Calculated properties

## Y2Sc2InN5 (space group C2/m)
GGA-PBEsol results
volume: 12.7 Å³ per atom

## Ca3Cu2O4Cl2 (space group I4/mmm), -1% equibiaxial strain in (001)
GGA-PBE results
strain normal to the (001) plane: 2.248 %

## ordered Cd0.2Zn0.8S0.8Se0.2 (space group R3m), uniaxial [11-20] strain of -3.6%
GGA-PBEsol results
calculated band gap: 1.20 eV

## BiCoO2S (space group Pmm2)
LDA+U results
remark: not the ground state
magnetic moment: 0.46 μB per atom

## fcc Ni
GGA-PBE results
elastic constant C12: 158.7 GPa
elastic constant C44: 129.9 GPa
largest spin moment on one atom: 0.627 μB
Poisson's ratio (Hill average): 0.295
longitudinal speed of sound in a polycrystal: 5.996 km/s
transverse speed of sound in a polycrystal: 3.235 km/s
observed: C12 = 147.3 GPa (fcc), C44 = 124.7 GPa (cubic, single crystal, 298 K), ordered moment = 0.62 μB (for Ni, neutron scattering), Poisson's ratio = 0.31 (293 K), longitudinal speed of sound = 6040 m/s, or 6.04 km/s (298 K), transverse speed of sound = 3 km/s (approximate)

## La2Fe3AuSi4 (space group P-4m2)
LDA results
remark: not the ground state; doubtful
magnetic moment: 0.11 μB per atom

## Hf6CoNi3Si6 (space group Cm)
GGA-PBEsol results
shortest distance from Si to its first shell of neighbours: 2.242 Å
longest distance from Si to its first shell of neighbours: 2.906 Å

## In3GaAs4 (space group R3m), +2.4% uniaxial strain along [0001]
rev-vdW-DF2 results
volume: 28.6 Å³ per atom